Measurements on Ge2SSe (alloy, Pnma) find a band gap of 1.38 eV (polarised absorption and photoreflectance). Ge2SSe (Pm) was studied in HSE06@PBE, where its calculated band gap equals 1.58 eV.
TaMoSTe3 (P3m1) was studied in optB88-vdW, where its density of states within about 0.2 eV of the Fermi level equals 0.587 states/eV per atom.
Ba2HfZrO6 (P4/mmm) (+1.5% uniaxial strain along [001]) was studied in GGA-PBEsol, where its energy relative to the unstrained cell equals 2.761 meV/atom and its uniaxial stress, positive in tension equals 4.172 GPa.
Within GW (G0W0@PBE), ZrHfO4 (I-4m2) (+3% biaxial strain in the (001) plane, other dimensions held) is found to have a calculated smallest direct gap of 5.802 eV.
In the lab, Sc2Si2O7 (C2/m) shows a = 6.505, b = 8.501, c = 4.68 Å (295 K, powder X-ray diffraction, on the paper's own axes). In the lab, unstrained Sc2Si2O7 (C2/m) shows a density of 3.39 g/cm³. thortveitite (Sc$_2$Si$_2$O$_7$) (+2% biaxial strain parallel to (001)) was studied in GGA-PBE, where its lattice constant a equals 6.691 Å, its lattice constant b equals 8.759 Å, its lattice constant c equals 4.657 Å, its density equals 3.230 g/cm³, its mean distance to the nearest neighbour equals 1.731 Å and its shortest distance from Sc to its first shell of neighbours equals 2.121 Å.
Within HSE06@PBE, monoclinic ZrGeSi$_2$O$_8$ (C2, #5) (-1.5% biaxial strain parallel to (100)) is found to have a calculated smallest direct gap of 6.354 eV.
In the lab, Si (Fd-3m) shows a volume of 20.02 Å³/atom (298 K, diffraction). β-tin Si (I41/amd) was studied in GFN1-xTB (tight binding), where its volume equals 16.8 Å³/atom.
BiFeO3 (R3c) (-1% biaxial strain in the (0001) plane) was studied in GGA-PBEsol (remark: not the ground state), where its strain normal to the (0001) plane equals 1.134 %.
Within GGA-PBEsol, NbCu5 (P6322) is found to have a calculated band gap of 0.00 eV.
ordered In₀.₅Ga₀.₂₅Al₀.₂₅As (Pmm2, No. 25) was studied in PBE+D4 (remark: doubtful: the gap is so narrow that the bands may be inverted), where its hole mass (harmonic mean over directions) equals 0.058 m_e.
rhombohedral Nb$_3$Zr$_2$C$_2$N$_3$ (R3m, #160) (-2% biaxial strain parallel to (11-20)) was studied in LDA, where its density of states within about 0.2 eV of the Fermi level equals 0.334 states/eV per atom.
Within GGA-PBEsol, a nanosheet of HfSe$_2$ (under an in-plane biaxial strain of -0.5%) is found to have a calculated band gap of 0.77 eV.